Calculated properties

| formula | symmetry | case | functional | remark | work function [eV] | measured |
|---|---|---|---|---|---|---|
| B2 NiAl | Pm-3m | (110)-oriented surface, 4.0 Å slab | DFT (PBE) | - | 4.6 | work function = 4.81 eV (CsCl structure (B2), (110) face, photoemission low-energy cutoff) |
| hcp Zn | P6_3/mmc | (0001)-oriented surface, 4.9 Å slab | DFT (PBEsol) | - | 4.5 | work function = 4.4 eV (single crystal, (0001) face, photoemission) |
| trigonal Au1 Cu1 Sn2 | P-3m1 | (10-10)-oriented surface, 14.7 Å slab | WC | - | 4.2 | - |
| LaNiSi | I41md | (100) surface, 4.2 Å film | DFT (PBE) | - | 2.7 | - |
| tetragonal Bi1 Hf1 Pd1 | I4mm | (110)-oriented surface, 11.9 Å slab | DFT (PBEsol) | - | 4.0 | - |
| RhCo | R-3m | (11-20) surface, 6.5 Å film | DFT (PBE) | - | 4.1 | - |
| orthorhombic Co1 Cu1 | Pmmn | (001)-oriented surface, 5.0 Å slab | DFT (PBE) | - | 3.8 | - |
| Pt3 Sc1 | - | thin film exposing the (111) face, ca. 9 Å thick, outermost scandium exchanged for zinc | DFT (PBE) | - | 5.0 | - |
| hexagonal N1 Ta1 | P-62m | (10-10)-oriented surface, 10.6 Å slab | DFT (PBE) | - | 3.8 | N1 Ta1 (phase not stated): work function = 4.3 eV (film, approximate, gate metal) |
| tetragonal BaFe2As2 | - | (101)-oriented surface, 7.6 Å slab | DFT (PBEsol) | doubtful | 3.2 | BaFe2As2 (122-type iron arsenide, I4/mmm): work function = 1.8 eV ((001) face, photoemission spectroscopy) |
| tetragonal Pd4 Se1 | P-42_1c | (001)-oriented surface, 11.3 Å slab | r2SCAN meta-GGA | - | 4.7 | - |
| CdSe | Fm-3m | (001) surface, 11.3 Å film | DFT (PBEsol) | - | 5.1 | - |
| B20 CoSi | - | (001)-oriented surface, 4.4 Å slab | revPBE | - | 4.5 | CoSi (P213): work function = 4.87 eV (polycrystal) |
| TaNb3Ru4 | Cmmm | (010) surface, 11.9 Å film | DFT (PBEsol) | - | 4.5 | - |
| Cu2As | P4/nmm | (100) surface, 7.5 Å film | r2SCAN meta-GGA | - | 4.9 | - |
| HfTiN2 | P4/mmm | (110) surface, 6.5 Å film | DFT-LDA | - | 2.8 | - |